DFT results

Q: What does r2SCAN+U+rVV10 give for lutetium cobalt oxide (Pnma)?
A: The density is 8.06 g/cm³ and the energy above competing phases is 80 meV/atom.

Q: What does DFT (PBE) give for Lu3CoAl3Si2 (P-62m)?
A: The volume is 17.8 Å³/atom.

Task: estimate the r2SCAN+rVV10 result for AgRuF7 (P21/m).
Answer: density 4.33 g/cm³, energy above competing phases 12 meV/atom and cohesive energy 3.54 eV/atom

Q: What does r2SCAN+rVV10 give for Ti3C2O2 (P-3m1)?
A: The density is 4.45 g/cm³, the cohesive energy is 7.04 eV/atom and the states at Fermi level is 0.10 per eV per atom.

Q: What does r2SCAN+rVV10 give for rhombohedral lanthanum orthoferrite?
A: The formation energy is -2.85 eV/atom.
Experimentally, LaFeO3 (Pnma) has a formation enthalpy of -1374 kJ/mol (298 K).

Q: What does r2SCAN meta-GGA give for TaRhSn (P63/mmc)?
A: The density is 12.99 g/cm³, the energy above competing phases is 233 meV/atom, the cohesive energy is 5.80 eV/atom and the states at Fermi level is 0.60 per eV per atom.

Q: What does r2SCAN+rVV10 give for Cs4MgP2 (R-3m)?
A: The magnetic moment is 0.00 μB/atom.

Q: What does r2SCAN+U give for lithiated spinel LiTiO2 (no spin)?
A: The volume is 9.0 Å³/atom.

Q: What does DFT (PBEsol) give for thallous oxide (R-3m)?
A: The formation energy is -0.56 eV/atom.
Experiment gives it a formation enthalpy of -42 kcal/mol (298 K).

Q: What does r2SCAN linear response, Monte Carlo give for Sr3V2H2O5 (Immm)?
A: The Néel temperature by linear response is 234 K.

Q: What does r2SCAN+rVV10 give for Ca2BrCl3 (P21/m)?
A: The formation energy is -2.65 eV/atom.

Q: What does HSE06 hybrid DFT give for Na2PdBr5 (P1)?
A: The calculated band gap is 0.78 eV.

Task: estimate the r2SCAN+rVV10 result for CaVF7 (Imma).
Answer: formation energy -3.34 eV/atom

Q: What does a learned potential, which relaxed it where DFT didn't give for Zr2Pt5In4 (P-3m1)?
A: The volume, as a learned potential alone relaxes it is 19.23 Å³ per atom, the formation energy, as a learned potential alone relaxes it is -0.687 eV per atom and the energy above rivals, as a learned potential alone relaxes it is 113 meV per atom.

Q: What does r2SCAN+rVV10 give for HfSnCl6 (R-3)?
A: The formation energy is -1.80 eV/atom.

Q: What does r2SCAN meta-GGA give for Ba2ThO4 (Pbam)?
A: The formation energy is -3.40 eV/atom.

Q: What does r2SCAN+U give for iron(III) arsenate (I-4)?
A: The calculated least direct gap is 3.49 eV.

Task: estimate the r2SCAN meta-GGA result for perovskite-type cadmium metagermanate.
Answer: magnetic moment 0.00 μB/atom

Q: What does r2SCAN meta-GGA give for La2Os2Zn (C2/c)?
A: The density is 10.78 g/cm³, the cohesive energy is 5.25 eV/atom and the states at Fermi level is 0.78 per eV per atom.

Task: estimate the HSE06 hybrid DFT result for Li2OsNbO6 (R3).
Answer: largest atomic moment 1.34 μB, magnetisation 0.00 T and lead of parallel spins over the best other order -58 meV per magnetic atom

Task: estimate the DFT (PBE) result for EuFe2Os2B4 (P-4).
Answer: shear modulus 112 GPa and Young's modulus 286 GPa

Task: estimate the r2SCAN meta-GGA result for CaCdBrF3 (R3m).
Answer: calculated band gap 3.65 eV

Q: What does r2SCAN meta-GGA give for CsMnS2 (P-1)?
A: The volume is 31.0 Å³/atom.

Q: What does r2SCAN meta-GGA give for CsCl-type TaW?
A: The density is 18.00 g/cm³, the energy above competing phases is 7 meV/atom and the states at Fermi level is 0.77 per eV per atom.